Simulation summary

Crystal; Space group; System; Theory; Remark; Result; lab value
TiSi2O6; C2; -; PBE; -; "shortest distance from Ti to its first shell of neighbours 1.813 Å; longest distance from Ti to its first shell of neighbours 1.816 Å"; -
Sn2W; P6_422; -; SevenNet-0 (machine-learned potential); -; formation energy 0.6 eV/atom; -
TiMo3N4; P-6m2; +1.5% biaxial strain in the (0001) plane; PBE; -; "density of states within about 0.2 eV of the Fermi level 0.487 states/eV per atom; energy relative to the unstrained cell 8.413 meV/atom; mean in-plane stress, positive in tension 8.923 GPa"; -
GaScO3; R3c; -; PBEsol; -; theoretical band gap 3.9 eV; -
In2PAs; P-4m2; +1.2% biaxial strain in the (001) plane; PBE+D3; -; volume 28 Å³/atom; -
Al3Mg2La; P6/mmm; -; PBEsol; -; volume 21 Å³/atom; -
Be2AsI; P3m1; -; LDA; -; lowest optical phonon at the zone centre (negative if imaginary) 52.25 cm⁻¹; -
VMo3S7Se; Cm; external pressure of 2 GPa; PBE+D3(BJ); doubtful; density of states within about 0.4 eV of the Fermi level 0.253 states/eV per atom; -
yttrium tantalate; Cmmm; external pressure of 7.5 GPa; PBE0; -; theoretical smallest direct gap 5.031 eV; YTaO4 (C2/c) at ambient pressure: band gap = 5.0 eV (transmittance)
Zn3S2Se; P3m1; external pressure of 1.5 GPa; PBEsol; -; change in volume -1.919 %; -
NbSiAs; P4/nmm; -; PBE; -; volume 16 Å³/atom; volume = 16.04 Å³/atom (diffraction)
Pt3Sn2S2Se8; P-3m1; -; r²SCAN+rVV10; -; density of states within about 0.4 eV of the Fermi level 0.150 states/eV per atom; -
YSi2TaO8; I-4m2; -; LAK; doubtful: it includes the strain energy of another functional's geometry; formation energy -3.3 eV/atom; -
ZrNiTlF7; Cmcm; -; PBE+U; -; volume 15 Å³/atom; -
PtCo2Fe; P2/m; [010]–[100] shear strain: +1.12%; PBEsol; -; "density of states within about 0.2 eV of the Fermi level 0.911 states/eV per atom; mean Fermi velocity 2.970 10⁵ m/s; spin polarisation near the Fermi level -59.59 %; largest spin moment on one atom 2.660 μB; energy relative to the unstrained cell 0.574 meV/atom; shear stress 1.426 GPa"; -
ilmenite NaBiO3; R-3; -; optB88-vdW; doubtful; hole mass (harmonic mean over directions) 6.055 m_e; -